## Sr3LaRuZnO8 [Amm2], -0.8% biaxial strain in the (100) plane
PBEsol results
atomic volume: 13.5 Å^3/atom

## BaSr2MgTe4 [P2/m]
PBEsol results
min. optical phonon freq. at Γ (imag. as negative): 40.27 cm⁻¹

## O9 Pb1 Sn4 [C2]
HSE06 results
atomic volume: 15.7 Å^3/atom

## Cd1 Mg3 S6 Zn2 [Cm]
r2SCAN results
hole effective mass (harmonic mean over directions): 0.713 m_0

## InGa3BSb5 [R3m]
PBEsol results
atomic volume: 27.5 Å^3/atom

## ScNi2TaO6 [R3]
r2SCAN results
Debye temperature from elastic constants: 524.5 K

## Y4BiTe3 [Cmmm]
r2SCAN results
D_calc: 6.582 g cm⁻³
mean nearest-neighbour distance: 3.101 Å

## Rb1 Sb1 Sr1 [P6_3/mmc]
MACE-MPA-0 (machine-learned potential) results
atomic volume: 36.9 Å^3/atom

## Ni3 Te4 [R-3m], at a pressure of 10 GPa
HISS results
atomic volume: 18.0 Å^3/atom

## Ba1 K2 Mn1 O8 V2 [P-3m1], +2% (11-20) biaxial strain
PBEsol results
remark: doubtful: the result may have an error that comes from the set-up or the analysis
electron band mass: 1.60 m_0

## In7 N2 P5 [I-4m2]
r2SCAN results
formation energy from the elements: -0.19 eV atom⁻¹

## In1 Rb1 Te1 [Cmcm]
HSE06 results
remark: doubtful: it includes the strain energy of another functional's geometry
formation energy from the elements: -0.77 eV atom⁻¹

## cinnabar (HgS), -0.75% (11-20) biaxial strain
LDA results
atomic volume: 21.1 Å^3/atom
experiment: unstrained HgS (P3221): volume = 23.55 Å³/atom (diffraction)

## AgIn3P2Se2 [P-4m2]
SG4 results
formation energy from the elements: -0.24 eV atom⁻¹

## ordered Ba0.5Sr0.5Cl2 [P4/mmm]
PBEsol results
bulk modulus K: 36 GPa

## UMo4Al8 [I4/mmm]
MACE-MPA-0 (machine-learned potential) results
remark: without LO-TO splitting
highest Γ-point phonon frequency: 312 cm⁻¹